r²SCAN+D3(BJ) predicts that TiCdTeO$_6$ (P312, trigonal) has a mean atomic volume of 12.2 Å³ per atom. HSE12+SOC predicts that the Sr-Cu-Zn-Ga compound SrCuZn$_2$Ga (Imm2, orthorhombic) has a mean atomic volume of 20.2 Å³ per atom. rev-vdW-DF2 gives the Sr-Mg-Au-Sn compound SrMgAu$_2$Sn$_2$ (P$\bar{3}$m1, trigonal) a mean atomic volume of 24.0 Å³ per atom. r²SCAN-L gives MoTiCN (P$\bar{3}$m1, trigonal) a mean atomic volume of 10.2 Å³ per atom. DFT-r2SCAN gives potassium silver zinc oxide (KAgZn$_3$O$_4$) (Cm, monoclinic) (+2.4% biaxial strain in the (010) plane) a mean atomic volume of 13.8 Å³ per atom. DFT-r2SCAN predicts that SrMgGa2 (R3m) has a mean atomic volume of 26.1 Å³ per atom. MACE-MPA-0 (machine-learned potential) predicts that AlInLi$_2$Se$_3$S (P1, triclinic) has a mean atomic volume of 24.4 Å³ per atom. Experimentally, RbCdCl3 (Pnma) has a volume of 26.90 Å³/atom (diffraction). r²SCAN+D3(BJ)-ATM+SOC predicts that RbCdCl3 (P63/mmc) has a mean atomic volume of 28.4 Å³ per atom. DFT-PBEsol predicts that GaLi$_2$BSe$_4$ (I$\bar{4}$, tetragonal) has a mean atomic volume of 20.3 Å³ per atom. HSE03 predicts that Zr$_2$SiGe (Pmn2$_1$, orthorhombic) has a mean atomic volume of 18.1 Å³ per atom. PBEsol+D3 gives potassium cadmium phosphide (K$_4$CdP$_2$) (R$\bar{3}$m, rhombohedral) a mean atomic volume of 33.9 Å³ per atom. DFT (LDA) gives calcium thallium nitride (CaTlN) (P4/nmm, tetragonal) a mean atomic volume of 18.0 Å³ per atom. optB88-vdW predicts that LaPt5P (P4/mmm) has a mean atomic volume of 17.9 Å³ per atom. DFT-PBEsol predicts that HfZrO4 (Pmn21) has a mean atomic volume of 9.8 Å³ per atom. DFT-PBEsol predicts that InAuSSe (I2$_1$2$_1$2$_1$, orthorhombic) has a mean atomic volume of 25.2 Å³ per atom. DFT-r2SCAN gives CaBiS2Br (C2/m) a mean atomic volume of 27.6 Å³ per atom.